Computed values

## hexagonal Na3P
PET-OMAD-S (machine-learned potential) results
V/N: 23.2 Å3/atom
measured: volume 23.32 Å³/atom (165 K, diffraction)

## GaInNa2Se4 (I-4, #82), under an applied pressure of 1.5 GPa
WC results
remark: doubtful: it relaxed to a cell whose proportions differ from the given one's by over 8%
V/N: 26.1 Å3/atom